DFT results

## Cd3BeZnSeTe4 (C222)
DFT-PBE results
hole effective mass (harmonic mean over directions): 0.203 m_0

## Ba2BiTaO6 (Pmm2), +4.5% biaxial strain parallel to (100), zero out-of-plane strain
DFT-PBE results
E_strain: 22.51 meV atom⁻¹
mean in-plane normal stress in the tension-positive convention: 4.017 GPa

## La2FeTiO6 (P4/mmm), at 6 GPa
AM05 results
D(E) averaged from about 0.2 eV below to about 0.2 eV above EF: 0.277 states/eV per atom
spin polarisation in the vicinity of the Fermi level: -64.56 %
maximum local spin moment: 3.100 μB

## A15 Nb3Sn (Pm-3n)
DFT-PBEsol results
V/N: 18.2 A^3/atom
experiment: volume = 18.33 Å³/atom (diffraction)

## Ta2NbMoC4 (Cm)
optB88-vdW results
D(E) averaged from about 0.2 eV below to about 0.2 eV above EF: 0.298 states/eV per atom

## CdZnF4, 2D form, ε = +3.6% along the shortest lattice translation, zero transverse strain
PBE+SOC results
remark: doubtful
hole effective mass (harmonic mean over directions): 3.013 m_0

## Sr3SnTi2O9 (P4/mmm)
optB88-vdW results
electron band mass: 0.66 m_0

## 27R-SiC (R3m), +1% uniaxial strain along [1-100]
MACE-MPA-0 (machine-learned potential) results
E_strain: 1.350 meV atom⁻¹
stress along the uniaxial loading direction (positive for tension): 4.107 GPa